Simulation summary

compound  case  lab value  method  mean atomic volume [Å³/atom]
monoclinic indium tantalate  (010)-plane biaxial strain: -1%  unstrained InTaO4 (P2/c): volume 11.98 Å³/atom (diffraction)  CHGNet 0.3.0+D3(BJ) (machine-learned potential)  12.2